* hafnium nickel silicide (HfNi₂Si₂) (No. 139), at 9 GPa: PET-OMat-S (machine-learned potential) mean atomic volume 12.9 Å3/atom
* Al₂TeSe (No. 160): PBEsol+D3(BJ) mean atomic volume 26.1 Å3/atom
* lanthanum silver oxide (LaAgO₂) (No. 194), at 20 GPa: DFT-PBE mean atomic volume 16.8 Å3/atom
* sodium germanate (No. 36), -1.5% biaxial strain in the (001) plane: DFT-PBEsol mean atomic volume 13.8 Å3/atom; vs experiment: unstrained Na2GeO3 (Cmc21): volume 13.78 Å³/atom (diffraction)
* titanium tin selenide (TiSnSe₄) (No. 119): DFT-PBE mean atomic volume 28.8 Å3/atom
* tetragonal strontium titanium oxide: PET-OMat-S (machine-learned potential) mean atomic volume 12.2 Å3/atom; vs experiment: volume 11.84 Å³/atom (diffraction)
* titanium orthosilicate (No. 3), +1.5% uniaxial strain along [001]: DFT-PBEsol mean atomic volume 16.1 Å3/atom
* gadolinium gallium arsenide (Gd₅Ga₂As) (No. 38): PBE+U mean atomic volume 26.7 Å3/atom